With HSE06 hybrid DFT, we obtain for orthorhombic CdHgS2 in Pmc21, No. 26 a mean atomic volume of 25.7 Å^3/atom.
With rVV10, we obtain for PbRuO3 in P21/m (at 8 GPa) a mean atomic volume of 12.7 Å^3/atom.
With r2SCAN+rVV10, we obtain for monoclinic SnReS4 in C2/m, No. 12 (under an applied pressure of 2 GPa) (remark: doubtful: the run may have ended in a false, metastable or unconverged electronic or spin state) a mean atomic volume of 19.6 Å^3/atom.
Experiment gives unstrained InTaO4 (P2/c) a volume of 11.98 Å³/atom (diffraction). Calculations on wolframite indium tantalate in P2/c, No. 13 (-2% uniaxial strain parallel to [100]) with LAK yield a mean atomic volume of 12.3 Å^3/atom.
Calculations on monoclinic Ti5NbC2 in Pm, No. 6 with DFT (PBEsol) yield a mean atomic volume of 14.3 Å^3/atom.
With GFN1-xTB (tight binding), we obtain for trigonal Ga3AlN4 in P3m1, No. 156 (-0.8% uniaxial strain parallel to [0001]) a mean atomic volume of 12.8 Å^3/atom.
Calculations on rhombohedral OsP6O12 in R-3, No. 148 with optPBE-vdW yield a mean atomic volume of 14.7 Å^3/atom.
Calculations on Fe6Ga2N in P4/mmm (+2.4% biaxial strain in the (001) plane) with r2SCAN meta-GGA (remark: doubtful) yield a mean atomic volume of 11.8 Å^3/atom.
With DFT (PBEsol), we obtain for MgAgAlSe3 in Cm a mean atomic volume of 24.9 Å^3/atom.
With DFT (PBEsol), we obtain for MgCu2Zn3O6 in P31m a mean atomic volume of 11.6 Å^3/atom.
Calculations on monoclinic ZnBi2O6 in C2, No. 5 with PET-MAD-S 1.6 (machine-learned potential) yield a mean atomic volume of 12.8 Å^3/atom.
With PET-OMat-S (machine-learned potential), we obtain for cubic TiAuNiGa in F-43m, No. 216 a mean atomic volume of 15.0 Å^3/atom.
Calculations on tetragonal tungsten digermanide in I4/mmm, No. 139 (biaxial ε∥ = +1.2%, (001) plane) with HSE06 hybrid DFT yield a mean atomic volume of 15.2 Å^3/atom.
With DFT (PBEsol), we obtain for hexagonal Ti3Co13 in P-6m2, No. 187 (under an applied pressure of 4 GPa) a mean atomic volume of 10.8 Å^3/atom.
As measured, C8H10N2O3 (Cc) at ambient pressure has a volume of 10.17 Å³/atom (223 K, diffraction). With DFT-LDA, we obtain for monoclinic C8H10N2O3 in Cc, No. 9 (under an applied pressure of 8 GPa) a mean atomic volume of 6.7 Å^3/atom.
Calculations on tetragonal Sc2TiCu in P4/mmm, No. 123 with vdW-DF3-opt2 yield a mean atomic volume of 18.3 Å^3/atom.
Calculations on orthorhombic AuSbS2 in Pnma, No. 62 (under an applied pressure of 3 GPa) with HSE06 hybrid DFT yield a mean atomic volume of 22.1 Å^3/atom.
Calculations on triclinic Pd2CoNiSb8 in P-1, No. 2 with SevenNet-0 (machine-learned potential) yield a mean atomic volume of 22.2 Å^3/atom.
With PET-MAD-S 1.6 (machine-learned potential), we obtain for orthorhombic TaW2SiGe in Pmc21, No. 26 a mean atomic volume of 15.3 Å^3/atom.
Calculations on hexagonal ZrSiC2 in P63mc, No. 186 with SCAN yield a mean atomic volume of 13.3 Å^3/atom.
Experimentally, MoO3 (P21/c) at ambient pressure has a volume of 13.34 Å³/atom (diffraction). With r2SCAN meta-GGA, we obtain for beta′-molybdenum trioxide (under an applied pressure of 1.5 GPa) a mean atomic volume of 12.8 Å^3/atom.
With r2SCAN+rVV10, we obtain for triclinic NiTa2Cl12 in P-1, No. 2 (-2.4% uniaxial strain parallel to [100]) a mean atomic volume of 23.0 Å^3/atom.
Calculations on rhombohedral RhPdO2 in R-3m, No. 166 with DFT (PBEsol) yield a mean atomic volume of 11.8 Å^3/atom.
When C22H12S4 (P-1) at ambient pressure is measured, the volume is 10.92 Å³/atom (93 K, diffraction). With HSE06+D3, we obtain for triclinic C22H12S4 in P-1, No. 2 (under an applied pressure of 4 GPa) a mean atomic volume of 9.3 Å^3/atom.
Calculations on triclinic Na4AuI2Cl in P-1, No. 2 with PET-MAD-S 1.6 (machine-learned potential) yield a mean atomic volume of 28.7 Å^3/atom.
Calculations on Ta2W3Al2 in R-3m with PET-OMat-S (machine-learned potential) yield a mean atomic volume of 16.5 Å^3/atom.
Experimentally, unstrained Mg3BN3 (P63/mmc) has a volume of 12.46 Å³/atom (diffraction). Calculations on tetragonal magnesium boron nitride in P4/mmm, No. 123 (biaxial ε∥ = -1%, (001) plane) with DFT-LDA yield a mean atomic volume of 10.1 Å^3/atom.
With EAM (force field), we obtain for rhombohedral Co3PtCu in R3m, No. 160 (under an applied pressure of 10 GPa) a mean atomic volume of 11.4 Å^3/atom.
Calculations on triclinic C6H22F4N2Sn in P-1, No. 2 with r2SCAN+D3(BJ) (remark: doubtful) yield a mean atomic volume of 8.5 Å^3/atom.
With r2SCAN meta-GGA, we obtain for Zn3SSe2 in P3m1 a mean atomic volume of 21.7 Å^3/atom.
With PET-OMat-S (machine-learned potential), we obtain for trigonal Fe9Al2In in P-3m1, No. 164 a mean atomic volume of 12.8 Å^3/atom.
Calculations on TaAl2O4 in Imma with SevenNet-0 (machine-learned potential) yield a mean atomic volume of 10.6 Å^3/atom.